Within harmonic phonons in HSE06 (as a correction to r2SCAN's), Ba2Bi2O5 [#14] is found to have a wavenumber of the lowest-lying q = 0 optical phonon at the HSE06 level (negative for an unstable mode) of 41 cm^-1, a HSE06 highest zone-center phonon frequency without the non-analytical correction of 606 cm^-1, a phonon ω_min over cell-doubling q (HSE06, < 0 if imaginary) of 25 cm^-1, a largest imaginary phonon frequency (HSE06, given as negative, 0 if none) of 0 cm^-1, a maximum phonon frequency (HSE06) of 630 cm^-1 and a first moment of the normalized HSE06 phonon DOS of 227 cm^-1. Mg2ZnO3 [#71] was studied in harmonic phonons in HSE06 (as a correction to r2SCAN's), where its wavenumber of the lowest-lying q = 0 optical phonon at the HSE06 level (negative for an unstable mode) equals 163 cm^-1, its HSE06 highest zone-center phonon frequency without the non-analytical correction equals 509 cm^-1, its phonon ω_min over cell-doubling q (HSE06, < 0 if imaginary) equals 114 cm^-1, its largest imaginary phonon frequency (HSE06, given as negative, 0 if none) equals 0 cm^-1, its HSE06 phonon cutoff frequency ω_max equals 669 cm^-1 and its first moment of the normalized HSE06 phonon DOS equals 355.7 cm^-1. Within harmonic phonons in HSE06 (as a correction to r2SCAN's), MgTeO4 [P21/c] (element: O) is found to have a wavenumber of the lowest-lying q = 0 optical phonon at the HSE06 level (negative for an unstable mode) of 127 cm^-1, a HSE06 highest zone-center phonon frequency without the non-analytical correction of 814 cm^-1, a phonon ω_min over cell-doubling q (HSE06, < 0 if imaginary) of 85 cm^-1, a largest imaginary phonon frequency (HSE06, given as negative, 0 if none) of 0 cm^-1, a maximum phonon frequency (HSE06) of 851 cm^-1 and a first moment of the normalized HSE06 phonon DOS of 421 cm^-1. HfS3 (hafnium trisulphide) [#11] was studied in harmonic phonons in HSE06+D3 (as a correction to r2SCAN+rVV10's), where its wavenumber of the lowest-lying q = 0 optical phonon at the HSE06 level (negative for an unstable mode) equals 77 cm^-1, its HSE06 highest zone-center phonon frequency without the non-analytical correction equals 551 cm^-1, its phonon ω_min over cell-doubling q (HSE06, < 0 if imaginary) equals 21 cm^-1, its largest imaginary phonon frequency (HSE06, given as negative, 0 if none) equals 0 cm^-1, its maximum phonon frequency (HSE06) equals 560 cm^-1 and its first moment of the normalized HSE06 phonon DOS equals 241 cm^-1. In experiments on it, the highest zone-centre phonon is 524 cm⁻¹ (monoclinic P2_1/m, single crystal, 300 K, Raman).